First-principles data

[MACE-MPA-0 (machine-learned potential)] V3AgZn8 (P4/mmm, no. 123): volume = 14.5 Å³/atom
[DFT (PBEsol)] In2GaAlSb4 (P-4m2, no. 115): volume = 31.7 Å³/atom
[DFT (PBE)] B2NAs (R3m, no. 160): volume = 9.9 Å³/atom
[DFT (PBEsol)] LaPb2TaO6 (R-3, no. 148), R-3 ordering, 64% unlike pairs: volume = 15.6 Å³/atom
[DFT (PBEsol)] ordered Si0.5Sn0.5 (I-4m2, no. 119): volume = 21.0 Å³/atom
[rev-vdW-DF2] HgBr (I4/mmm, no. 139): volume = 30.6 Å³/atom [observed: volume 30.00 Å³/atom (diffraction)]
[DFT (PBEsol)] CuAu-ordered InGaSb2 (P-4m2), +1% uniaxial strain along [110]: volume = 31.7 Å³/atom
[PET-OMAD-S (machine-learned potential)] beta′-CuZn, at p = 5 GPa: volume = 11.9 Å³/atom [observed: CuZn (Pm-3m) at ambient pressure: volume 12.77 Å³/atom (diffraction)]